rock-salt NbC (Fm-3m), +2.4% uniaxial strain along [110]
functional: PBEsol
volume: 11.2 Å³/atom
experimental value: unstrained NbC (Fm-3m): volume 11.16 Å³/atom (diffraction)